First-principles data

| formula | symmetry | case | functional | remark | result | experiment |
|---|---|---|---|---|---|---|
| AlBe3Ga7I16 | P1, No. 1 | - | r2SCAN+rVV10 | - | E_f -0.5 eV atom⁻¹ | - |
| HfGeTe | P4/nmm | (001) surface | r2SCAN meta-GGA | on (001), nearest to Hf and Te | H2 dissociation barrier starting from the gas-phase molecule at the r2SCAN level 1.94 eV; transition-state (TS) energy for H2 splitting at the r2SCAN level 1.94 eV | - |
| IrSbTh | F-43m, No. 216 | - | r2SCAN+D4 | - | net spin moment 0.0 Bohr magnetons per atom | - |
| wurtzite zinc(II) oxide | - | - | HSE06 hybrid DFT | - | calculated smallest direct gap 2.55 eV | band gap 3.35 eV (wurtzite, 300 K, direct) |
| Al2EuGe2 | P-3m1, No. 164 | - | r2SCAN+rVV10 | - | volume 22 Å³/atom | volume 22.51 Å³/atom (293 K, diffraction) |
| MoRuP | Pnma | (210) surface | PET-MAD | - | ETS for N2 dissociation (relaxed and evaluated with an ML potential) 1.74 eV; adsorption energy of intact N2 from a machine-learned potential, with geometries optimized by the same potential -0.63 eV; dissociative adsorption energy of N2 with fragments on neighboring sites, relaxed and evaluated with a machine-learned potential 0.90 eV | - |
| GeO2 doped to 10^15.6 cm⁻³ with aluminum and grown at 900 °C in 10^0 bar of hydrogen with the anion chemical potential a fraction 1 of the way from the anion-poor to the anion-rich limit | - | - | HSE (33% exact exchange) with charged-cell correction | hydrogen from H2 or its compound with the anion, whichever gives it the lower chemical potential | EA − EV 0.692 eV | - |
| (001)-oriented Rh2Sb2Sr surface | I4/mmm, No. 139 | - | r2SCAN+rVV10 | - | surface energy per unit area 0.8 J/m2 | - |
| K2Li4O3 | I4/mmm | - | r2SCAN+rVV10 | - | net spin moment 0.0 Bohr magnetons per atom | - |
| Al2Ba | Imma, No. 74 | - | r2SCAN meta-GGA | - | volumetric mass density 3.89 g/cm³; energy relative to competing phases 9 meV per atom; E_coh per atom 3.36 eV atom⁻¹; total density of states (TDOS) at EF 0.11 per eV per atom | - |
| zinc chromate(VI) | Cmcm, No. 63 | - | r2SCAN+rVV10 | - | E_f -1.8 eV atom⁻¹ | - |
| LiPtAl2 | Fm-3m | (331) surface | r2SCAN+rVV10 | - | surface energy per unit area 1.5 J/m2 | - |
| BeAl2S4 | Fd-3m | - | r2SCAN meta-GGA | - | volumetric mass density 2.76 g/cm³; energy relative to competing phases 22 meV per atom; E_coh per atom 4.48 eV atom⁻¹ | - |
| In3SnBr5 | P21/m | - | r2SCAN+rVV10 | - | net spin moment 0.0 Bohr magnetons per atom | - |
| NV (charge state −1) in diamond with a C-13 isotope fraction of 1.1% under an applied strain of (+2, +2, +2)% | - | - | PBE (216 sites) and PyCCE | - | nuclear-spin quantum memories per color center 0.397; Ramsey decay time 1.64 µs | - |
| O6P2Pd | Pmna, No. 53 | - | HSE06 hybrid DFT | - | calculated smallest direct gap 4.10 eV | - |